DFT results

With DFT (r2SCAN), we obtain for Sc₄AlInSi₄ (P4/m) a unit-cell edge length a of 6.724 Å, a lattice constant c of 3.985 Å, a crystallographic density D_x of 4.000 g/cm3, a ⟨d_NN⟩ of 2.576 Å, a shortest bond length from Al to its first coordination sphere of 2.578 Å and a longest Al–neighbour distance in the first coordination sphere of 2.578 Å.
Calculations on Ag₃Al₅ (Cm) with DFT (r2SCAN) yield a unit-cell edge length a of 17.91 Å, a b-axis lattice constant of 2.923 Å, a lattice constant c of 5.017 Å, a crystallographic density D_x of 5.826 g/cm3, a ⟨d_NN⟩ of 2.743 Å and an angle β between the conventional lattice vectors a and c of 95.38 °.
With DFT (r2SCAN), we obtain for CuGeSiP₃ (P1) (ordered Cm structure with 71% unlike-atom pairs) a unit-cell edge length a of 3.727 Å, a b-axis lattice constant of 5.318 Å, a lattice constant c of 6.449 Å, a crystallographic density D_x of 3.863 g/cm3 and a ⟨d_NN⟩ of 2.247 Å.
Calculations on Ti₂Ni₃ (Cmcm) with DFT (r2SCAN) yield a unit-cell edge length a of 13.27 Å, a b-axis lattice constant of 4.426 Å, a lattice constant c of 4.304 Å, a crystallographic density D_x of 7.145 g/cm3 and a ⟨d_NN⟩ of 2.448 Å.
With DFT-PBEsol, we obtain for Pb₅Se₇ (C2/m) (remark: doubtful) a unit-cell edge length a of 12.47 Å, a lattice constant c of 13.34 Å and an angle β between the conventional lattice vectors a and c of 102.1 °.
With DFT-PBEsol, we obtain for NpSb (P4/mmm) a unit-cell edge length a of 3.951 Å, a lattice constant c of 3.093 Å, a crystallographic density D_x of 12.34 g/cm3 and a ⟨d_NN⟩ of 3.093 Å.
With DFT (r2SCAN), we obtain for IrCu₃ (C2/m) ((001) in-plane biaxial strain of +2%) a unit-cell edge length a of 8.831 Å, a b-axis lattice constant of 2.671 Å, a lattice constant c of 4.380 Å, a crystallographic density D_x of 12.72 g/cm3, a ⟨d_NN⟩ of 2.555 Å and a shortest bond length from Cu to its first coordination sphere of 2.551 Å.
With DFT-PBEsol, we obtain for CoAg (R-3m) ((0001) in-plane biaxial strain of +0.8%) a unit-cell edge length a of 2.692 Å, a lattice constant c of 13.24 Å, a crystallographic density D_x of 10.00 g/cm3, a ⟨d_NN⟩ of 2.692 Å, a shortest bond length from Co to its first coordination sphere of 2.692 Å and a longest Co–neighbour distance in the first coordination sphere of 2.699 Å.
Calculations on C24H18N6 (P-1) (at 1 GPa) with r²SCAN+D3(BJ) yield a unit-cell edge length a of 6.542 Å, a b-axis lattice constant of 8.233 Å, a crystallographic density D_x of 1.496 g/cm3, a ⟨d_NN⟩ of 1.154 Å, a shortest bond length from C to its first coordination sphere of 1.080 Å and a longest C–neighbour distance in the first coordination sphere of 1.489 Å. Experimentally, C24H18N6 (P-1) has a = 6.899, b = 8.655, c = 9.67 Å (single crystal, 298 K, single-crystal X-ray diffraction, on the paper's own axes).
Calculations on Nb2VMn3 (P63/mmc) (spins 120° order) with DFT-PBEsol yield a unit-cell edge length a of 4.881 Å, a lattice constant c of 7.688 Å, a crystallographic density D_x of 8.408 g/cm3 and a ⟨d_NN⟩ of 2.499 Å.
With DFT-PBEsol, we obtain for VFe₈ (I4/mmm) ((001) in-plane biaxial strain of -1.5%) (remark: doubtful) a unit-cell edge length a of 8.236 Å, a lattice constant c of 2.888 Å, a crystallographic density D_x of 8.436 g/cm3, a ⟨d_NN⟩ of 2.414 Å, a shortest bond length from V to its first coordination sphere of 2.422 Å and a longest V–neighbour distance in the first coordination sphere of 2.422 Å.
Calculations on Fe₂AgAl₃ (P4/mmm) with DFT-PBEsol yield a unit-cell edge length a of 2.859 Å, a lattice constant c of 9.492 Å, a crystallographic density D_x of 6.433 g/cm3 and a ⟨d_NN⟩ of 2.502 Å.
Calculations on AlSb (Cmcm) with DFT-PBEsol yield a unit-cell edge length a of 5.609 Å, a b-axis lattice constant of 6.318 Å, a lattice constant c of 5.190 Å, a crystallographic density D_x of 5.372 g/cm3 and a ⟨d_NN⟩ of 2.804 Å. Measurements on AlSb (F-43m) find a density of 4.26 g/cm³ (300 K).
Calculations on Ti₅Al₁₁ (P4mm) with DFT-PBEsol yield a unit-cell edge length a of 3.892 Å, a lattice constant c of 16.38 Å, a crystallographic density D_x of 3.588 g/cm3 and a ⟨d_NN⟩ of 2.743 Å.
With DFT (r2SCAN), we obtain for CuHg₂GaSe₃S (Cm) (ordered Cm structure with 67% unlike-atom pairs) a unit-cell edge length a of 8.123 Å, a b-axis lattice constant of 8.181 Å, a lattice constant c of 7.180 Å, a crystallographic density D_x of 6.767 g/cm3 and a ⟨d_NN⟩ of 2.422 Å.
Calculations on Sc₂HfZr₃Zn₆ (I4mm) ((001) in-plane biaxial strain of -1%) with DFT (r2SCAN) yield a unit-cell edge length a of 4.621 Å, a lattice constant c of 20.39 Å, a crystallographic density D_x of 7.128 g/cm3, a ⟨d_NN⟩ of 2.850 Å, a shortest bond length from Zr to its first coordination sphere of 2.858 Å and a longest Zr–neighbour distance in the first coordination sphere of 2.906 Å.